Simulation summary

In experiments on Li4SnS4 (orthorhombic, Pnma), the band gap is 3.54 eV.
Task: estimate the HSE06 result for Li4SnS4 (lithium tin sulfide) (I222, #23).
Answer: calculated band gap 2.69 eV

Experiment gives YCuOSe (P4/nmm) an optical gap of 2.58 eV (polycrystal, bulk).
Q: What does HSE06 give for YCuOSe (P4/nmm, #129)?
A: The calculated band gap is 2.50 eV.

Q: What does HSE06 give for Li2PbZn3Cl12 (P2/m)?
A: The calculated band gap is 2.28 eV.

Q: What does DD-r2SCANH with spin-orbit coupling give for Na3LiMo2O8 (sodium lithium molybdenum oxide) (C2/c, #15)?
A: The calculated band gap is 7.82 eV.

Task: estimate the HSE06 result for Na2Sn2Se3 (P-3m1).
Answer: calculated band gap 0.88 eV

Q: What does HSE06 give for AgAlP2S6 (C2, #5)?
A: The calculated band gap is 2.74 eV.

Task: estimate the GW (G0W0 from r2SCAN) result for AlOBr (Pmmn, #59).
Answer: calculated band gap 7.03 eV

In experiments on GaAlO3 (alloy, R-3c), the band gap is 6.45 eV (film, XPS energy-loss onset).
Q: What does HSE06 give for GaAlO3 (gallium aluminum oxide) (Pna21, #33)?
A: The calculated band gap is 5.27 eV.